Calculated properties

* Pb$_8$HgAu in C222, No. 21, +3% (010) biaxial strain, out-of-plane dimension fixed: DFT-PBE calculated band gap 0.0 eV
* AuKO$_2$ in Cmcm, No. 63: DFT-PBE (remark: doubtful) hole mass (harmonic mean over directions) 2.392 m_e
* Pb$_2$Zr$_2$Ca in P4/nmm, No. 129: DFT-PBEsol volume 28 Å³/atom
* NbTi$_2$N$_3$ in Immm, No. 71, +0.75% uniaxial strain parallel to [100]: DFT-PBE volume 10 Å³/atom
* wurtzite MgTe, biaxially strained by -1.2% in the (0001) plane: r2SCAN+D3(BJ) volume 33 Å³/atom; vs experiment: unstrained MgTe (P63mc): volume 33.00 Å³/atom (diffraction)
* Zn$_2$MgBe$_2$O$_5$ in Cm, No. 8: DFT-PBEsol calculated band gap 2.3 eV
* ordered MoSe$_{0.25}$S$_{1.75}$ in Cm, No. 8, biaxially strained by +2.25% in the (001) plane: GFN1-xTB (tight binding) (remark: doubtful: it relaxed to a cell whose proportions differ from the given one's by over 8%) calculated band gap 0.8 eV
* Fe3Co3Pt2 in Pmmm, +2.25% uniaxial strain along [100], other dimensions held: DFT-PBEsol net moment 1.8 μB/atom